cubic titanium disulphide, under 2 GPa pressure; PET-OMAD-S (machine-learned potential); mean atomic volume 18 Å3/atom; vs experimental value: TiS2 (C2/m) at ambient pressure: volume 39.12 Å³/atom (diffraction)
ordered Sc0.5Al0.5N [P3m1, #156], under 4 GPa pressure; PBE (remark: without LO-TO splitting); highest-frequency Γ mode without LO–TO splitting 673 cm⁻¹
gallium aluminum arsenide (GaAl5As6) [Pmm2, #25], -1.5% isotropic strain within the (001) plane; PET-OMat-S+D3(BJ) (machine-learned potential); E_strain 3.498 meV/atom; half-trace of the in-plane stress tensor (compression negative) -1.661 GPa
CrV3O6F2 [Amm2, #38]; PBE+U; largest single-site spin moment (m_max) 2.940 Bohr magnetons
rutile-type tantalum(IV) oxide; LDA; mean atomic volume 11 Å3/atom; vs experimental value: TaO2 (I41/a): volume 11.31 Å³/atom (diffraction)
ZnTiPt2 [Fm-3m]; PBEsol; theoretical band gap 0.0 eV
ordered PbS0.5Se0.5 [P3m1, #156]; PBE; theoretical band gap 1.3 eV; vs experimental value: PbS0.5Se0.5 (alloy, Fm-3m): band gap 0.33 eV (300 K)
WSSe [P-6m2], on the lattice of ReSSe; PBE+D3(BJ); theoretical band gap 0.8 eV; vs experimental value: WSSe (P3m1): optical gap 1.9 eV (film, 1 layer, 0 K, photoluminescence)
Ge3Pb5C5Sn3 [P3m1, #156]; rev-vdW-DF2; formation energy 0.9 eV atom⁻¹
C15 HfCo2; SevenNet-0 (machine-learned potential); mean atomic volume 14 Å3/atom; vs experimental value: volume 13.68 Å³/atom (diffraction)
RuPtCu2Al8 intermetallic [C2, #5]; revPBE; density of states within about 0.4 eV of the Fermi energy 0.458 states/eV per atom
beryllium bismuth chloride (Be2BiCl) [P3m1, #156]; PBE+D3(BJ) (remark: without LO-TO splitting); highest-frequency Γ mode without LO–TO splitting 419 cm⁻¹
Fe2Co3Ag3 intermetallic [P4mm, #99]; LDA; density of states within about 0.2 eV of the Fermi energy 0.790 states/eV per atom; largest single-site spin moment (m_max) 2.737 Bohr magnetons
ScYAl2O6 [P-3m1]; PBE; mean atomic volume 11 Å3/atom
ordered Sn0.625Si0.375 [P3m1, #156]; r2SCAN; density of states within about 0.2 eV of the Fermi energy 0.131 states/eV per atom
vanadium cobalt nickel silicide (V2CoNiSi2) [R3m, #160]; SCAN; density of states within about 0.2 eV of the Fermi energy 0.727 states/eV per atom; spin polarisation near the Fermi level 90.64 %; largest single-site spin moment (m_max) 0.906 Bohr magnetons